Computed values

PET-OMATPES (a learned potential that was trained on r2SCAN), at its own relaxed structure and not DFT's run on AlB2-type chromium diboride finished: E_f = -0.42 eV atom⁻¹ [lab value: formation enthalpy = -125.5 kJ/mol (hexagonal, 298 K)]
vdW-DF3-opt2 run on orthorhombic CsCeCdSe3 [#63] finished: E_f = -1.34 eV atom⁻¹
B3LYP run on Ca3Cr2Si3O12 garnet finished: E_f = -3.09 eV atom⁻¹ [lab value: formation enthalpy = -6034.6 kJ/mol, or -3.1272 eV/atom (uvarovite, 298 K)]
r2SCAN run on rhodochrosite (manganese(II) carbonate) [#167] finished: E_f = -1.74 eV atom⁻¹ [lab value: formation enthalpy = -211 kcal/mol (298 K, precipitated)]
rVV10 run on monoclinic disodium trititanate [#11] finished: E_f = -2.95 eV atom⁻¹ [lab value: formation enthalpy = -3482 kJ/mol (298 K, Kubaschewski's thermochemical tables)]
MS2 run on Bi2Hg3S2Cl8 [C2/m] finished: E_f = -0.76 eV atom⁻¹
LDA run on perovskite potassium cobalt trifluoride [#221] finished: E_f = -2.32 eV atom⁻¹
r2SCAN+D3 run on rhombohedral sodium indate [#166] finished: E_f = -1.93 eV atom⁻¹
HSEsol run on barite-type barium chromate(VI) finished: E_f = -2.32 eV atom⁻¹ [lab value: formation enthalpy = -1446 kJ/mol]
r2SCAN-L run on tetragonal V5Ge3 [#140] finished: E_f = -0.34 eV atom⁻¹ [lab value: formation enthalpy = -331.8 kJ/mol (tetragonal, 298 K)]
r2SCAN+rVV10 run on trigonal caesium antimony bromide [#164] finished: E_f = -1.35 eV atom⁻¹
LAK run on FeB-type LaSi [Pnma] finished: E_f = -0.70 eV atom⁻¹ [lab value: formation enthalpy = -130 kJ/mol (298 K)]